First-principles data

According to DFT (r2SCAN), Nb2MoO6 (space group P21/c) has a volume of 11.6 Å³ per atom.

According to DFT (r2SCAN), LiTmTa5 (space group P4mm) has a volume of 20.0 Å³ per atom.

According to r2SCAN+rVV10, Ag2Cl7Sc (space group #15) has a volume of 24.5 Å³ per atom.

At the DFT (r2SCAN) level, AlN5Sr3W (space group #63) shows a volume of 18.7 Å³ per atom.

At the DFT (r2SCAN) level, BaCl2F8 (space group I-4) shows a volume of 15.8 Å³ per atom.

According to r2SCAN+rVV10, Al2As2Sn (space group #156) has a volume of 23.9 Å³ per atom.

According to DFT (r2SCAN), Cl9V2W2 (space group #1) has a volume of 26.1 Å³ per atom.

At the DFT (r2SCAN) level, Ge2In3 (space group #147) shows a volume of 25.2 Å³ per atom.

In the lab, ErMnO3 (P63cm) shows a volume of 12.32 Å³/atom (293 K, diffraction). According to r2SCAN+U, ErMnO3 (space group Pnma) has a volume of 11.1 Å³ per atom.

At the DFT (r2SCAN) level, VRu2B (space group P21/c) (no spin) shows a volume of 11.4 Å³ per atom.

When AsLiMn (P4/nmm) is measured, the volume is 18.72 Å³/atom (diffraction). At the DFT (r2SCAN) level, AsLiMn (space group #129) shows a volume of 17.4 Å³ per atom.

According to r2SCAN+U, NiTeO4 (space group P21212) has a volume of 10.8 Å³ per atom.

According to r2SCAN+rVV10, Cu3O4 (space group #2) has a volume of 10.8 Å³ per atom.

According to r2SCAN+U+rVV10, Cl6CoTh (space group #52) has a volume of 30.8 Å³ per atom.

According to DFT (r2SCAN), AlInN4Zn3 (space group #7) has a volume of 12.2 Å³ per atom.

At the r2SCAN+rVV10 level, CCuNbO5 (space group #99) shows a volume of 14.2 Å³ per atom.